| formula | symmetry | case | method | remark | result | measured |
|---|---|---|---|---|---|---|
| berthierite (FeSb$_{2}$S$_{4}$) | Pnma, No. 62 | - | HSE06 | - | spin moment of iron 3.55 Bohr magnetons | - |
| Li$_{2}$Mo$_{2}$O$_{11}$Se$_{2}$ | Pmn2$_{1}$, No. 31 | - | r2SCANh | - | volume 13 Å³ per atom | - |
| potassium enneahydridorhenate | P$\bar{6}$2m, No. 189 | at the r2SCAN geometry | HISS | - | theoretical electronic band gap 7.0 eV | - |
| defect chalcopyrite mercury selenogallate | - | - | revPBE+D3 | - | enthalpy of formation -0.5 eV per atom | - |
| cubic Laves phase yttrium dialuminide | - | - | PBEsol | - | bulk modulus K 85 GPa | bulk modulus = 80 GPa |
| pyrochlore neodymium zirconium oxide | - | - | RPBE | the highest of several | longitudinal optical phonon frequency at the Γ point 626 cm^-1 | - |
| rubidium hexafluorozirconate | P$\bar{3}$m1, No. 164 | - | BLYP | - | lattice parameter a 6.330 angstrom; c 5.031 angstrom | a = 6.16, c = 4.82 Å (X-ray diffraction) |
| MnP-type nickel monosilicide | - | - | PET-OMATPES (a learned potential that was trained on r2SCAN), at its own relaxed structure and not DFT's | - | volume 12 Å³ per atom | volume = 12.10 Å³/atom (diffraction) |
| RbCoF3 | Pm-3m | - | r2SCAN+rVV10, with PBEsol+U's ε∞ | - | static dielectric constant 6 | static permittivity = 6.32 (infrared reflectivity fit) |
| Lu5In3 | P63/mcm | - | PBE | - | volume 27 Å³ per atom | - |
| monoclinic potassium lutetium double tungstate | - | - | vdW-DF2 | - | longitudinal sound velocity 4.11 km s⁻¹; transverse acoustic velocity 1.88 km s⁻¹; Θ$_{D}$ 253 K | Debye temperature = 303 K (calorimetric, T^3 term of the low-temperature heat capacity) |
| hexagonal close-packed lutecium | - | - | LDA | - | spin moment of lutetium 0.00 Bohr magnetons | - |